DFT (PBEsol) gives MoTa<sub>6</sub> (C2/m) a calculated band gap of 0.00 eV. revPBE gives an ultrathin sheet of SnSb<sub>2</sub>S<sub>2</sub>Te<sub>2</sub> (+0.5% equibiaxial in-plane strain) a calculated band gap of 0.26 eV. hybrid DFT (HSE06) predicts that cubic InN has a calculated band gap of 0.35 eV. As measured, InN (F-43m) has a band gap of 0.61 eV (zincblende, direct). B3PW91 gives BaK2S2 (P-3m1) (+0.5% uniaxial strain along [11-20]) a calculated band gap of 4.23 eV. GW (G0W0 from PBE) gives ZrSiO<sub>4</sub> (Cmmm) a calculated band gap of 3.16 eV. As measured, ZrSiO4 (I41/amd) has a band gap of 7.1 eV (estimate from synchrotron-excited luminescence spectra). HSEsol predicts that In<sub>2</sub>ZnGeO<sub>6</sub> (P-6m2) (in the ZnIn<sub>2</sub>SnO<sub>6</sub> lattice) has a calculated band gap of 0.36 eV. HSE06@PBE gives AlGaLi<sub>2</sub>O<sub>4</sub> (C2/m) (under biaxial strain of +3% in the (001) plane) a calculated band gap of 6.04 eV. hybrid DFT (HSE06) gives Cs2SnGeI6 (P4/m) (-3% uniaxial strain along [001]) a calculated band gap of 0.91 eV. In the lab, Cs2SnGeI6 (alloy, R3m) shows a band gap of 1.5 eV (film, optical absorption). HSE06@PBE gives GeSi<sub>2</sub>N<sub>4</sub> (Pm) (uniaxial [001] strain of -1%) a calculated band gap of 4.88 eV. hybrid DFT (HSE06) gives MgCl2 (Pmma) a calculated band gap of 5.67 eV. As measured, MgCl2 (R-3m) has a band gap of 9.2 eV. HSE06@PBE predicts that HfSnO<sub>4</sub> (P-42<sub>1</sub>m) ([110] axis strained by +3%, remaining dimensions unchanged) has a calculated band gap of 4.14 eV. DFT (PBE) predicts that Al<sub>5</sub>Ag<sub>2</sub>Co (P-3m1) (uniaxial [0001] strain of -0.8%) has a calculated band gap of 0.00 eV. GW (G0W0 from PBE) predicts that SnPtS4 (C2/m) has a calculated band gap of 1.38 eV. HSE06@PBE predicts that CaF<sub>2</sub> (Pnma) (uniaxial [010] strain of -3%) has a calculated band gap of 10.09 eV. In the lab, unstrained CaF2 (Fm-3m) shows a band gap of 12.0 eV (approximate value). HSE06@PBE predicts that Cs2SnBr3I3 (Fmm2) has a calculated band gap of 1.07 eV. In experiments on Cs2SnBr3I3 (cubic, Fm-3m), the band gap is 1.43 eV. hybrid DFT (HSE06) gives 1T-HfS<sub>2</sub> (P-3m1) a calculated band gap of 1.65 eV. Experimentally, it has a band gap of 1.96 eV. DFT (r2SCAN) predicts that TaHfO<sub>4</sub> (P-4m2) has a calculated band gap of 0.00 eV. vdW-DF-C09 gives ordered Cd<sub>0.5</sub>Zn<sub>0.5</sub>O (Cm) (under biaxial strain of +2% in the (001) plane) (remark: doubtful: so small a gap may close between the k-points) a calculated band gap of 0.06 eV. HSE06@PBE gives 4H-SiC (P63mc) (+1.5% biaxial strain in the (0001) plane, other dimensions held) a calculated band gap of 3.15 eV. Experiment gives unstrained SiC (4H, P63mc) a band gap of 3.2 eV (300 K). HSE06@PBE predicts that an ultrathin sheet of ordered W<sub>0.75</sub>Mo<sub>0.25</sub>S<sub>2</sub> (in-plane uniaxial ε = +2%, ⊥ shortest lattice translation) has a calculated band gap of 2.29 eV. hybrid DFT (HSE06) predicts that WMoSe4 (P-6m2) (+4.5% biaxial strain in the (0001) plane) has a calculated band gap of 0.80 eV. In experiments on Mo0.5W0.5Se2 (monolayer, P63/mmc), the optical gap is 1.57 eV (monolayer, 300 K, photoluminescence). DFT (PBE) predicts that MoW<sub>2</sub>O<sub>9</sub> (Cmmm) (under biaxial strain of +3.6% in the (001) plane, other dimensions fixed) has a calculated band gap of 0.22 eV. GW (G0W0 from PBE) gives cubic perovskite TiPbO<sub>3</sub> a calculated band gap of 3.04 eV. PBE+D3(BJ) gives ordered SnS<sub>0.5</sub>Se<sub>1.5</sub> (P2/m) (under biaxial strain of +1.2% in the (001) plane) a calculated band gap of 0.42 eV. GW (G0W0 from PBE) gives BeMgO<sub>2</sub> (P3m1) (uniaxial [1-100] strain of +0.5%) a calculated band gap of 6.99 eV. DFT (r2SCAN) gives Ga2AlInS6 (Cm, No. 8) a calculated band gap of 1.29 eV. DFT (LDA) gives GaBS2 (P-6m2) a calculated band gap of 1.06 eV. optB86b-vdW gives MnCdPI (Cm) (under biaxial strain of +1% in the (001) plane) a calculated band gap of 0.00 eV. DFT (PBE) predicts that PbZnSe2 (R3m) (at 1.5 GPa) has a calculated band gap of 0.48 eV. PW91 predicts that Ni2AuSn (Cmcm) (+2.4% uniaxial strain along [100]) has a calculated band gap of 0.00 eV. GW (G0W0 from PBE) gives W2SSe3 (P3m1) (+1.5% biaxial strain in the (0001) plane) (remark: doubtful) a calculated band gap of 1.25 eV. HSE06@PBE predicts that Sn<sub>2</sub>ZrS<sub>6</sub> (C2/m) (under biaxial strain of -2.25% in the (001) plane) has a calculated band gap of 1.75 eV.